compound  symmetry  case  method  remark  result  experimental value
Ta3TiV2C6  P3m1, no. 156  -  r2SCAN+rVV10  -  electronic DOS in a window of about ±0.4 eV centered on the Fermi energy 0.395 states/eV per atom  -
BaRh2Zn2 (100) surface  I4/mmm, no. 139  thickness t = 4.5 Å  r2SCAN+SOC  doubtful  electronic DOS in a window of about ±0.2 eV centered on the Fermi energy 0.802 states/eV per atom  -
Y2O3  C2/m, no. 12  -  r²SCAN  -  direction-averaged hole mass mh (harmonic mean) 0.950 m_0; Hill shear modulus 51.74 GPa; Hill Young's modulus EH 139.3 GPa; elastic stiffness constant C11 261.6 GPa; elastic stiffness constant C12 148.7 GPa; elastic stiffness constant C13 100.6 GPa  Y2O3 (Ia-3): shear modulus = 66.3 GPa (single crystal, 295 K, Brillouin spectroscopy); Y2O3 (bixbyite, Ia-3): Young's modulus = 175 GPa
TaW5Mo3  P-1, no. 2  neutral vacant Mo site (site 1 of 4), 36-atom cell, μi = μi(pure element)  PBEsol  -  formation enthalpy 4.05 eV  -
BaLaZnNbO6  P1  F substituting for O (site 3 of 6), 1 in 24  AM05  doubtful: the cells may differ in a second way, such as a distortion that only some of them made, so their differences needn't come from the stated change  calculated largest gap near EF 3.170 eV; calculated occupied-unoccupied gap 0.183 eV  -
ZrSe5  Cmcm, no. 63  -  rVV10  -  ΔEf -0.65 eV/atom  -
Mg5Cu  -  thin film exposing the (10-10) face, film thickness ca. 9 Å, Miller–Bravais indices {11-20} in the underlying hexagonal lattice  PBEsol  -  work function 3.51 eV  -
PbCd3SeTe3  Pmm2, no. 25  neutral antisite Te on the Se sublattice, 32-atom simulation cell  HSE06  -  calculated largest gap near EF 1.675 eV; calculated occupied-unoccupied gap 1.675 eV  -
UOs2  P63/mmc  (10-10) surface, 9.3 Å film  HSE06  -  electronic DOS in a window of about ±0.2 eV centered on the Fermi energy 1.171 states/eV per atom  -
MgCdSSe (100) surface  Pmn2_1, no. 31  thickness t = 8.3 Å  BLYP  doubtful: it includes the strain energy of another functional's geometry  surface energy 0.27 J/m2  -
FePO4  C2, no. 5  Ge-for-P substitution, on 1 of 4 sublattice sites  r²SCAN  doubtful  cell spin magnetic moment 0.126 Bohr magnetons; largest local spin magnetic moment μ_spin 4.051 Bohr magnetons  -
CaMnIrGe2  I-4m2, no. 119  Ni-for-Ir substitution, doped with 20% nickel  vdW-DF2  -  electronic DOS in a window of about ±0.4 eV centered on the Fermi energy 0.573 states/eV per atom; spin polarisation in the vicinity of the Fermi level -25.61 %; cell spin magnetic moment 11.52 Bohr magnetons; largest local spin magnetic moment μ_spin 2.402 Bohr magnetons  -
RbScIn2Cl6  R3  neutral Rb vacancy, 40-atom cell, from the pure elements  MACE-MPA-0 (machine-learned potential)  -  formation enthalpy 2.62 eV  -
Nb2Mo2AlC3  P6_3/mmc, no. 194  -  rSCAN  -  electronic DOS in a window of about ±0.4 eV centered on the Fermi energy 0.448 states/eV per atom  -
In2GaN3  R3, no. 146  neutral vacant Ga site (site 2 of 2), 24-atom simulation cell  r²SCAN  -  mean outward NN displacement Δr around the defect 0.535 angstrom; largest atomic shift in the host crystal 0.910 angstrom  -
Mg4CdZnO6  C2/m, no. 12  neutral antisite Cd on the Zn sublattice, 48-atom cell, μi = μi(pure element)  r2SCAN+D4  -  formation enthalpy 0.79 eV  -
Cu2SiSe3  Cmc21  -  HSE06  -  ΔEf -0.43 eV/atom  -
Pt3TeS2Se3  P3m1, no. 156  neutral vacant S site (site 1 of 2), 36-atom cell, μi = μi(pure element)  r²SCAN  doubtful: it includes the strain energy of another functional's geometry  formation enthalpy 1.92 eV  -
CdCN2  R-3m, no. 166  -  OFR2  doubtful: it includes the strain energy of another functional's geometry  ΔEf 0.00 eV/atom  -
Sc2SbS (11-20) surface  R3m, no. 160  thickness t = 3.7 Å  HSEsol  doubtful: it includes the strain energy of another functional's geometry  surface energy 0.85 J/m2  -
Ni2Zr2Ge3  P2_1/m, no. 11  Au-for-Ni substitution, on 1 of 8 sublattice sites  PET-OMat-S (machine-learned potential)  -  substitution energy E_sub 1.12 eV  -
Ta2NbCo9  R-3m, no. 166  -  r²SCAN  -  cell volume per atom 11.7 Å^3/atom  -
ScPtPdIn (110) surface  F-43m, no. 216  thickness t = 4.6 Å  HSE06  doubtful  electronic DOS in a window of about ±0.2 eV centered on the Fermi energy 0.412 states/eV per atom  -
chalcopyrite ZnSiAs2  -  B-for-Zn substitution, on 1 of 8 sublattice sites  MACE-MPA-0 (machine-learned potential)  -  substitution energy E_sub 1.80 eV  -